Crystal  Space group  Case  Theory  Volume per atom [Å3/atom]  observed
delafossite copper indium oxide  -  -  revPBE  14.8  volume 13.60 Å³/atom (diffraction)
rubidium nickel fluoride  Pm3̄m  -  PET-OMat-S (machine-learned potential)  14.1  RbNiF3 (P63/mmc): volume 14.09 Å³/atom (diffraction)
AlRuTi₅C₃  R3m  +2% uniaxial strain parallel to [0001]  r2SCAN  12.8  -
ordered Sn₀.₁Si₀.₄Ge₀.₅  Imm2  (001) in-plane biaxial strain of +2%  PET-OMAD-S (machine-learned potential)  22.9  -
MoRuCN  P6₃mc  -  PBEsol  10.1  -
K5Cl4I  R-3m  -  PBEsol  32.7  -
layered perovskite MoSr₂O₄  I4/mmm  -  PBEsol  13.8  -
HP3-silicon disulfide  -  -  PBE+D3(BJ)  21.3  volume 21.34 Å³/atom (diffraction)
Hf₂CSn MAX phase  -  -  LDA  16.6  -
ordered SrHf₀.₅Ti₀.₅O₃  P4/mmm  -  PBE  13.3  -
In₅Ag₄Au₃  Cm  -  optB88-vdW  21.1  -
ordered Ge₁.₅Si₁.₅N₄  P6̄  (0001) in-plane biaxial strain of -1%  PBEsol  11.3  -